Simulation summary

1. GeBi3InTe7 in P3m1, trigonal: HSE06@PBE calculated min. direct gap 0.844 eV
2. WMoSe4 in P-6m2, hexagonal, ε_[0001] = -1.5%, uniaxial: PBE0@PBE calculated min. direct gap 2.618 eV; vs observed: unstrained WMoSe4 (alloy, P63/mmc): smallest direct gap = 1.6 eV (80 K, reflectance)
3. SnSiO4 in Pmn21, +1% biaxial strain in the (001) plane, other dimensions held: DFT-r2SCAN calculated min. direct gap 2.199 eV
4. MgGeSb2 in Pna21, +0.5% biaxial strain in the (001) plane: r2SCANh calculated min. direct gap 1.234 eV
5. Sr2AlNbO6 in P4/mmm, -3% biaxial strain in the (100) plane: rSCAN calculated min. direct gap 1.097 eV
6. A-type Y2O3: GW (G0W0 from PBE) calculated min. direct gap 5.906 eV; vs observed: Y2O3 (cubic, Ia-3): band gap = 5.6 eV
7. K2CuAs in Cmcm, orthorhombic, -2.25% biaxial strain parallel to (001), zero out-of-plane strain: PBE0 calculated min. direct gap 2.720 eV
8. rutile GeO2: DFT-HSE06 calculated min. direct gap 3.736 eV; vs observed: band gap = 4.6 eV (rutile, single crystal, spectroscopic ellipsometry)